DFT results

- Zr6RuInSi (P-6, no. 174): PET-MAD-S 1.6 (machine-learned potential) bulk elastic modulus 98 GPa
- Ba2RuFeO6 (Fm-3m, no. 225), osmium atom occupying an iron lattice site (Os_Fe), sublattice concentration 1/4: r2SCAN (remark: not the ground state; doubtful) density of states within about 0.4 eV of the Fermi energy 0.286 states/eV per atom, spin polarization around the Fermi energy -46.80 %, net spin magnetisation per cell 22.23 μB, largest local spin magnetic moment μ_spin 3.930 μB
- PbCd2HgSe4 (I-42m, no. 121): HSE06 mixing energy relative to PbCd3Se4 and PbHg3Se4 in the I-42m structure 0.709 meV atom⁻¹
- CsKAs3 (Fmmm, no. 69): TASK CBM effective mass 1.53 m₀
- K2CdO2 (Pbcn), (010) surface, 12.3 Å film: HSE06 computed minimum vertical band gap 2.190 eV
- MgCdZnTe3 (Cm, no. 8), (010) surface plane, 4.5 Å thick film: HSE06 mean nearest-neighbour distance 2.642 Å, height difference between the highest and lowest nuclei in the film 2.714 Å, shortest interatomic distance 2.574 Å
- Ti3NiS6 (R-3, no. 148): r2SCAN unit-cell edge length a 5.882 Å, lattice parameter c 16.94 Å, mass per unit volume 3.873 g cm⁻³, mean nearest-neighbour distance 2.388 Å, shortest interatomic distance 2.376 Å [expt.: a = 5.88, c = 16.98 Å (diffraction)]
- Mn5Cr3Co4Ge4 (P-43m, no. 215): PBEsol (remark: doubtful) computed energy band gap 0.00 eV
- hexagonal close-packed tin, (0001) surface plane, 16.0 Å thick film: HSE06 (remark: doubtful: it includes the strain energy of another functional's geometry) specific surface energy 0.44 J m-2 [expt.: Sn (I41/amd): mean surface energy 0.68 J/m² (polycrystal)]
- MnFeSi (P-62m, no. 189), aluminum atom occupying an iron lattice site (Al_Fe), doped with 16.7% aluminum: r2SCAN density of states within about 0.4 eV of the Fermi energy 0.348 states/eV per atom, spin polarization around the Fermi energy -44.20 %, net spin magnetisation per cell 26.52 μB, largest local spin magnetic moment μ_spin 3.191 μB
- RuSn2 (I4/mcm): r2SCAN density of states within about 0.4 eV of the Fermi energy 0.615 states/eV per atom
- V3RuRh4 (Amm2): PBEsol density of states within about 0.4 eV of the Fermi energy 1.015 states/eV per atom